| Formula | Space group | Case | Theory | Remark | Debye temperature ΘD from the average sound velocity [K] | lab value |
|---|---|---|---|---|---|---|
| Bi2InSe4Cl | C2/m | - | r2SCAN | doubtful: it relaxed to a cell whose proportions differ from the given one's by over 8% | 169.4 | - |
| Ni3AgCu2Al2 | Pmmm | using the Pt3AgCu2Al2 cell parameters | r2SCAN | - | 319.8 | - |
| Ir4SiGe | Pmn21 | on the lattice of Co4SiGe | PBEsol | - | 551.9 | - |
| Y3CoC4 | C2/m | - | r2SCAN | - | 362.9 | - |
| La2NiSn | Pnma | - | PBEsol | - | 204.9 | - |
| ScAg5 | C2/m | - | HSE06 | - | 226.7 | - |
| Mg2NaAlTe4 | I-42m | - | PBEsol | - | 158.1 | - |
| FeSi2 | Fm-3m | - | MACE-MPA-0 (machine-learned potential) | - | 313.3 | FeSi2 (Cmce): Debye temperature 630 K (0 K, calorimetric, heat capacity) |
| ordered TiGa0.75Al0.25 | Pmm2 | using the Zr4Ga3Al cell parameters | PBEsol | - | 338.3 | - |
| Sc6GeTe3Se2 | C2/m | on the lattice of Y6GeTe3Se2 | r2SCAN | - | 268.2 | - |
| SrAgAs | P6_3/mmc | - | PBEsol | - | 271.4 | Debye temperature 220 K (single crystal, calorimetric, low-temperature Cp/T fit with T^3 and T^5 terms) |
| IrCo | Pm-3m | using the IrAl cell parameters | r2SCAN | - | 343.6 | - |